Calculated properties

| compound | space group | case | method | calculated band gap [eV] | expt. |
|---|---|---|---|---|---|
| N4P2Sr | No. 4 | - | DFT-HSE06 | 5.49 | - |
| alpha-lithium aluminium oxide | - | - | DD-r2SCANH | 10.75 | - |
| BeH4N2 | No. 122 | - | DFT-HSE06 | 5.14 | - |
| vacancy-ordered double perovskite K2TiCl6 | Fm-3m | - | an optimally tuned hybrid | 5.06 | - |
| Ba2CdO2Br2 | C2/m | - | DFT-HSE06 | 4.76 | - |
| HgZr2AsTe2 | P-3m1 | - | DFT-r2SCAN | 0.00 | - |
| GeO5Sr3 | No. 130 | - | DFT-HSE06 | 4.63 | - |
| CdZnSiO4 | I212121 | - | DFT-PBEsol | 2.12 | - |
| lithium hexafluoroplumbate(IV) | No. 162 | - | r2SCAN+rVV10 | 3.92 | - |
| CsH3Sr | No. 221 | - | DFT-HSE06 | 3.85 | - |
| Li2PdO2 | Immm | - | GW (G₀W₀@r2SCAN) | 3.34 | - |
| 1T-stannic selenide | - | - | r2SCAN+rVV10 | 0.90 | band gap = 1.2 eV (300 K, optical absorption) |
| Li2TeO4 | P2/c | - | DFT-r2SCAN | 3.16 | - |
| rubidium tin tribromide | No. 36 | - | DFT-HSE06 | 2.64 | - |
| BaHf2O6Pb | No. 146 | - | DFT-HSE06 | 4.94 | - |
| BaLaFeH7 | F-43m | - | DFT-r2SCAN | 1.15 | - |
| Co2Mg3O6 | No. 12 | - | DFT-HSE06 | 3.91 | - |
| Ga16HHf4Ir2 | No. 107 | spin-paired calculation | DFT-r2SCAN | 0.00 | - |
| valentinite (antimony sesquioxide) | - | - | DFT-HSE06 | 3.19 | optical gap = 3.3 eV (orthorhombic) |
| AuS2Y | No. 194 | - | DFT-HSE06 | 2.59 | - |
| Ce4H(NH2)3N4 | Cm | - | r2SCAN+rVV10 | 1.51 | - |
| BCuSSe | No. 9 | - | DFT-HSE06 | 2.37 | - |
| scotlandite (lead sulphite) | - | - | DFT-HSE06 | 4.51 | - |
| rubidium stannate | No. 63 | - | DFT-HSE06 | 3.93 | - |